| formula | symmetry | system | expt. | functional | remark | result |
|---|---|---|---|---|---|---|
| LuLi2KSb2 | No. 164 | - | - | r2SCAN | - | lattice parameter a 4.633 Å; unit cell dimension c 8.629 Å |
| Ga6Pd4Ca | No. 187 | Al_Ga center (11-fold site), 5.56% Al substitution | - | PBEsol | - | DOS within ~0.4 eV of EF 0.355 states/eV per atom |
| post-perovskite MgGeO3 | No. 63 | Ti_Mg center, site fraction 1/6 | undoped MgGeO3 (Pbca): optical gap 5.68 eV (polycrystal, 295 K, diffuse reflectance) | B1WC | doubtful: the moment doesn't fit the electron count, so bands are partly filled on this k-mesh | calculated largest spacing between adjacent energy levels near the Fermi level 3.446 eV; calculated energy separation between the highest filled and lowest empty states 0.000 eV; cell spin magnetic moment 1.75 Bohr magnetons; highest spin magnetic moment among all atomic sites 1.405 Bohr magnetons |
| Sn2Pd3Ag3 | No. 25 | - | - | BLYP | - | DOS within ~0.4 eV of EF 0.395 states/eV per atom |
| Mo2CSi | P-6m2 | - | - | r2SCAN | - | lattice parameter a 2.978 Å; unit cell dimension c 6.500 Å |
| Pd5YMgP2 | No. 123 | - | - | MACE-MPA-0 (machine-learned potential) | - | elastic stiffness c44 62.11 GPa; polycrystalline Poisson's ratio ν (Hill average) 0.325; longitudinal wave velocity of the polycrystalline aggregate 4.880 km/s; transverse acoustic velocity vT in polycrystalline form 2.485 km/s; Debye temperature (elastic) 328.3 K |
| Si27PC4 | No. 1 | pair in the far arrangement | - | GFN1-xTB (tight binding) | doubtful: the cells may differ in a second way, such as a distortion that only some of them made, so their differences needn't come from the stated change | DOS within ~0.4 eV of EF 0.111 states/eV per atom |
| Al6Ni3Co2Ru | No. 25 | Ga_Ni center (next to 8 Al, 5 Ni and 1 Ru), site fraction 1/6 | - | r2SCAN | - | lattice parameter a 2.958 Å; cell length b 5.796 Å; unit cell dimension c 8.543 Å; avg. dopant–NN distance (14 neighbors) 2.728 Å; per-atom volume change ΔV/V0 2.213 % |
| MoZnN2(11-20) surface | No. 186 | 7.2 Å thick | - | r²SCAN+SOC | - | electron affinity χ 3.85 eV |
| Pt5Cr | No. 8 | - | - | PBEsol | - | DOS within ~0.4 eV of EF 1.314 states/eV per atom; DOS spin polarization near EF 28.49 %; highest spin magnetic moment among all atomic sites 1.953 Bohr magnetons |
| ordered Mo1.5W1.5Ir2Ni | No. 44 | - | - | HSE06 | - | calculated electronic band gap 0.00 eV |
| Gd2Tl | P63/mmc | (11-20) surface, 5.4 Å film | - | HSE06 | - | net magnetic moment μ 5.12 μ_B/atom |
| NiV5(010) surface | No. 65 | 12.0 Å thick | - | HSE06 | - | DOS within ~0.2 eV of EF 0.862 states/eV per atom |
| WLuN3 | No. 15 | - | - | rSCAN | doubtful: it includes the strain energy of another functional's geometry | ΔHf -1.19 eV per atom |
| spinel Ni2GeO4 | - | Pd_Ni center, site fraction 1/8 | - | PBEsol+DMFT | - | highest long-lived on-site d-electron moment in the paramagnetic (PM) phase 1.878 Bohr magnetons; max. instantaneous d moment 1.911 Bohr magnetons |
| AlZn3Pt4Sr2 | No. 115 | Zn_Pt^0 center (site 1 of 3), simulation box of 40 atoms | - | r2SCAN | - | DOS within ~0.4 eV of EF 0.367 states/eV per atom |
| Cs2LiSb | Cmcm | - | - | HSE06 | - | median photon energy hν for optical transitions 3.300 eV |
| IrTa(100) surface | No. 141 | 9.7 Å thick | - | mBEEF | - | DOS within ~0.2 eV of EF 0.772 states/eV per atom |
| ordered In0.75Ga0.25P0.25As0.75(010) surface | No. 8 | 8.4 Å thick | - | HSEsol | - | electron affinity χ 3.81 eV |
| CuAgBaSb2 | No. 129 | - | - | TM | - | DOS within ~0.2 eV of EF 0.378 states/eV per atom |
| HgP2 | No. 96 | - | - | PBEsol | - | calculated electronic band gap 1.10 eV |
| SrCaAuZn | Amm2 | - | - | MVS | - | DOS within ~0.2 eV of EF 0.637 states/eV per atom; average electron speed at the Fermi level 4.523 10⁵ m/s |
| SnRbCl3 | No. 38 | - | - | HISS | - | calculated electronic band gap 1.39 eV |
| NbBaAs | No. 129 | As_Nb^0 center, simulation box of 24 atoms | - | PBEsol | - | DOS within ~0.4 eV of EF 0.565 states/eV per atom |
| La4AsTe3(10-10) surface | No. 166 | 6.4 Å thick | - | r2SCAN | - | DOS within ~0.2 eV of EF 0.720 states/eV per atom |
| ordered Zr0.5Ti0.5As | No. 186 | - | - | r2SCAN | - | lattice parameter a 3.741 Å; unit cell dimension c 12.46 Å; density 6.354 g/cm3; average nearest-neighbor distance 2.607 Å; smallest interatomic separation 2.539 Å |
| AgPd2Mg | No. 123 | - | - | r²SCAN+rVV10 | doubtful: the average over energy may be far from the value at the Fermi level itself, and can even change the other way | DOS within ~0.4 eV of EF 0.321 states/eV per atom |
| In5NiRh4(110) surface | No. 123 | 4.4 Å thick | - | r2SCAN | - | work function φ 4.52 eV |
| Pt4Cr | No. 12 | - | - | PBEsol | - | lattice parameter a 8.658 Å; cell length b 3.863 Å; unit cell dimension c 6.119 Å |
| ordered Zr0.375Ti0.625N | No. 22 | C_N center (site 2 of 5), site fraction 1/16 | - | r²SCAN+rVV10 | - | DOS within ~0.4 eV of EF 0.403 states/eV per atom |
| ZnRh5W4 | No. 123 | Ag_Rh center (site 2 of 3), 10% Ag substitution | - | PBEsol | - | DOS within ~0.4 eV of EF 0.565 states/eV per atom |
| ZnAg2Y3Mg3 | No. 157 | - | - | PBEsol | - | DOS within ~0.4 eV of EF 0.779 states/eV per atom |